Computed values

| formula | symmetry | case | experiment | theory | remark | result |
|---|---|---|---|---|---|---|
| Cu3Co(1 1 1) surface | #221 | 8.2 Å film | - | SevenNet-0 (machine-learned potential) | - | γ_surf 1.42 J/m^2 |
| Ru3Ta(1 1 1) surface | #221 | 4.5 Å film | - | GGA-PBE | - | work function φ 4.80 eV |
| ZnSiO3 | #12 | neutral missing Si atom (v_Si), 30-atom cell | - | GGA-PBEsol | - | net spin magnetisation per cell 3.999 Bohr magnetons; largest local magnetic moment (spin contribution) 0.821 Bohr magnetons |
| beta-PtI2(1 1 0) surface | #14 | 10.3 Å film | - | GGA-PBE | - | EA 4.70 eV |
| cubic TiSrO3 | - | Zr incorporated on the Ti sublattice (Zr_Ti), 1 in 7 | - | r²SCAN | - | substitution energy E_sub -0.33 eV |
| TiO2(B) | - | (0 0 1) surface plane, 6.3 Å film | TiO2 (rutile, P42/mnm): mean surface energy 2.2 J/m² (anhydrous surface) | MACE-MPA-0 (machine-learned potential) | - | γ_surf 0.34 J/m^2 |
| tetragonal FeS | - | 2D sheet, 1 layer | - | rVV10 | - | cleavage energy 0.47 J/m^2 |
| ScGe2SbS5 | #156 | 2D sheet, 2 layers | - | rev-vdW-DF2 | doubtful | ionisation energy 6.69 eV |
| ordered In0.4Ga0.4Al0.2P(11-20) surface | #160 | 6.0 Å film | - | GGA-PBEsol | - | EA 4.93 eV |
| zinc-blende AlP(1 1 0) surface | - | 7.8 Å film | - | r²SCAN | - | ionisation energy 6.05 eV |
| antifluorite Mg2Ge(3 1 1) surface | - | 17.3 Å film | - | r²SCAN | - | average distance from each atom to its closest neighbor 2.650 Å; extent of the slab's atomic coordinates along the surface normal 15.79 Å; minimum interatomic distance 2.470 Å |
| ordered Sn0.5Ge0.5HfO4 | #35 | neutral missing O atom (v_O) (site 3 of 4), 24-atom cell | - | r²SCAN0 | - | calculated width of the largest electronic gap close to E_F 3.307 eV; calculated ε(lowest unoccupied) − ε(highest occupied) 3.307 eV |
| ZnCuBaAs2 | #119 | - | - | GGA-PBE | - | C33 54.41 GPa; C44 25.71 GPa; Poisson's ratio (Voigt–Reuss–Hill average) 0.315 |
| SiO2(1 0 0) surface | #33 | 10.3 Å film | bulk SiO2 (P42/mnm): optical gap 8.75 eV (single crystal, 290 K, optical absorption threshold) | HSE | - | calculated direct band gap 3.813 eV |
| ordered PdTe0.5S1.5 | #4 | - | - | GGA-PBE | doubtful: the cell and its end members may not have kept one structure | energy of mixing ΔE_mix (reference states: PdTe2 and PdS2, both in space group Pa-3) 96.36 meV atom⁻¹ |
| AlN | - | neutral missing Al atom (v_Al), 36-atom cell | undoped AlN (adamantine, P63mc): band gap 6.2 eV (300 K) | HSE06@PBE | - | calculated width of the largest electronic gap close to E_F 3.221 eV; calculated ε(lowest unoccupied) − ε(highest occupied) 0.912 eV; net spin magnetisation per cell 3 Bohr magnetons; largest local magnetic moment (spin contribution) 0.223 Bohr magnetons |
| PbSnS2 | Amm2 | (010) surface, 6.2 Å film | - | HSE06@PBE | - | ionisation energy 5.14 eV |
| MoNb2TiSi8 | #21 | In incorporated on the Si sublattice (In_Si) (next to 1 Mo, 3 Nb, 9 Si and 1 Ti), 1 in 16 | - | r²SCAN+D3(BJ) | doubtful: it includes the strain energy of another functional's geometry | substitution energy E_sub 1.62 eV |
| marcasite-type FeP2 | Pnnm | - | formation enthalpy -42 kcal/mol, or -0.607 eV/atom (298 K) | GGA-PBE | - | enthalpy of formation -0.56 eV per atom |
| Bi4AsTe3SeBr | #8 | - | - | PBE+D3(BJ) | - | average distance from Te to its 3 nearest neighbors 3.041 Å; average distance from Se to its 3 nearest neighbors 2.955 Å |
| CdSnSb2 | R3m | (11-20) surface, 4.7 Å film | - | DFT-LDA | - | EA 4.31 eV |
| Ta5Hf3C5 | #8 | - | - | MACE-MPA-0 (machine-learned potential) | - | atomic volume 13.8 Å^3/atom |
| BeSiP2 | #160 | - | - | GGA-PBEsol | - | atomic volume 16.5 Å^3/atom |
| WMoSe2S2 | P3m1 | neutral W vacancy (next to 6 S), 36-atom cell, from the pure elements | - | DFT-LDA | doubtful: it includes the strain energy of another functional's geometry | formation energy 5.81 eV |
| Al2Co(0 0 1) surface | #139 | 12.4 Å film | - | GGA-PBEsol | - | work function φ 3.16 eV |
| SnGe2 | #156 | P incorporated on the Ge sublattice (P_Ge) (next to 3 Ge and 1 Sn), 1 in 16 | - | r²SCAN | - | a 4.251 Å; unit-cell parameter c 10.30 Å; avg. dopant–NN distance (4 neighbors) 2.557 Å; relative variation of the volume per atom 0.056 % |
| MoNbCN | #156 | - | - | GGA-PBE | - | N(E) within ~0.4 eV of E_F 0.330 states/eV per atom |
| ordered Ga0.6Al0.4As0.6Sb0.4(11-20) surface | #160 | 4.1 Å film | - | GGA-PBEsol | - | average distance from each atom to its closest neighbor 2.451 Å; extent of the slab's atomic coordinates along the surface normal 2.992 Å; minimum interatomic distance 2.401 Å |
| HfO2(0 0 1) surface | #61 | 10.2 Å film | - | PET-MAD-S 1.6 (machine-learned potential) | - | γ_surf 1.86 J/m^2 |
| hexagonal NiS(10-10) surface | - | 11.9 Å film | - | r²SCAN | doubtful: it includes the strain energy of another functional's geometry | γ_surf 0.60 J/m^2 |
| ilmenite-type SnMgO3(11-20) surface | #148 | 10.7 Å film | - | DFT-LDA | doubtful: it includes the strain energy of another functional's geometry | γ_surf 1.83 J/m^2 |
| ordered Ge0.5Si0.5O2(0 0 1) surface | #5 | 6.3 Å film | - | GGA-PBEsol | - | γ_surf 1.27 J/m^2 |